Simulation summary

Within DFT-HSE06, orthorhombic Cu<sub>4</sub>Pd [Immm] is found to have an average volume per atom of 13 Å^3/atom. Experimentally, Cu4Pd (P42/m) has a volume of 12.44 Å³/atom (diffraction).

monoclinic Pt<sub>2</sub>S<sub>6</sub>Ta [C2/m] was studied in rVV10, where its unit cell dimension a equals 11.56 Å, its lattice parameter b equals 3.569 Å, its cell parameter along the c axis equals 9.976 Å, its ρ<sub>calc</sub> equals 6.820 g/cm³, its ⟨d<sub>NN</sub>⟩ equals 2.442 Å and its ∠(a, c) of the conventional cell equals 115.4 °.

monoclinic Mo<sub>5</sub>Nb<sub>2</sub> [C2/m] ((001) in-plane biaxial strain of -3%) was studied in DFT-r2SCAN, where its D(E) averaged from about 0.2 eV below to about 0.2 eV above E<sub>F</sub> equals 0.499 states/eV per atom, its E(ε) − E(0) equals 42.77 meV/atom and its ⟨σ<sub>∥</sub>⟩ (tension positive) equals -14.43 GPa.

Within DFT-HSE06, N-niobia ((001) in-plane biaxial strain of -1.2%) is found to have a calculated band gap of 3.3 eV. Experiment gives unstrained Nb2O5 (phase not stated) a band gap of 3.49 eV (approximate).

tetragonal Co<sub>4</sub>GePd<sub>4</sub>Si<sub>3</sub> [I4mm] (cell parameters taken from Pd<sub>4</sub>Pt<sub>4</sub>Si<sub>3</sub>Ge) was studied in DFT-HSE06, where its net magnetic moment μ equals 0.4 μB per atom.

Within DFT-PBEsol, tetragonal CsFe<sub>2</sub>Sb<sub>2</sub> [I4/mmm] is found to have a net magnetic moment μ of 0.8 μB per atom.

Within DFT (LDA), tetragonal Al<sub>3</sub>NiPtRh [P4mm] (+1.2% [110] uniaxial strain) is found to have a calculated band gap of 0.0 eV.

tetragonal Co<sub>2</sub>Ni<sub>2</sub>Pt<sub>3</sub> [I4mm] was studied in EAM (force field), where its second-order elastic constant C<sub>44</sub> equals 100.4 GPa, its Hill-averaged Poisson ratio equals 0.366, its polycrystalline longitudinal elastic wave velocity v<sub>l</sub> equals 4.121 km/s, its transverse elastic wave velocity in the polycrystal equals 1.891 km/s and its Debye temperature Θ<sub>D</sub> from the average sound velocity equals 273.2 K.

trigonal FrKNaSb [P-3m1] was studied in DFT-PBEsol, where its CBM effective mass equals 0.10 m_e.

monoclinic C<sub>6</sub>H<sub>6</sub>BrN [P2<sub>1</sub>/m] (under an applied pressure of 6 GPa) was studied in MS1 (remark: doubtful), where its harmonic mean of the directional hole effective masses equals 3.026 m_e.

Within PET-OMat-S (machine-learned potential), tetragonal FeMg<sub>4</sub>STe<sub>4</sub> [I-4] is found to have a bulk modulus B of 38 GPa.

Within DFT-PBEsol, L12 NbCo3 [Pm-3m] (+1.6% uniaxial strain along [001], other dimensions held) is found to have a calculated band gap of 0.0 eV.

Within DFT-PBEsol, K2NaTa3O9 [P-3m1] is found to have an average volume per atom of 13 Å^3/atom.

Re2SSeTe2 [P3m1] (using the W2SSeTe2 cell parameters) was studied in TASK, where its D(E) averaged from about 0.2 eV below to about 0.2 eV above E<sub>F</sub> equals 0.802 states/eV per atom.

tetragonal Be<sub>4</sub>Bi<sub>3</sub>Cs [P4/mmm] was studied in DFT-r2SCAN, where its modulus of rigidity (Hill average) equals 17.53 GPa, its E<sub>Hill</sub> equals 44.64 GPa, its second-order elastic constant C<sub>11</sub> equals 81.70 GPa, its second-order elastic constant C<sub>12</sub> equals 7.49 GPa, its second-order elastic constant C<sub>13</sub> equals 18.51 GPa and its second-order elastic constant C<sub>33</sub> equals 47.63 GPa.

Within PBEsol+D3, rhombohedral ZnO (zinc(II) oxide) [R3m] ((10-10) in-plane biaxial strain of -3%) is found to have a CBM effective mass of 0.15 m_e. In the lab, unstrained ZnO (wurtzite, P63mc) shows an electron mass of 0.24 m_e.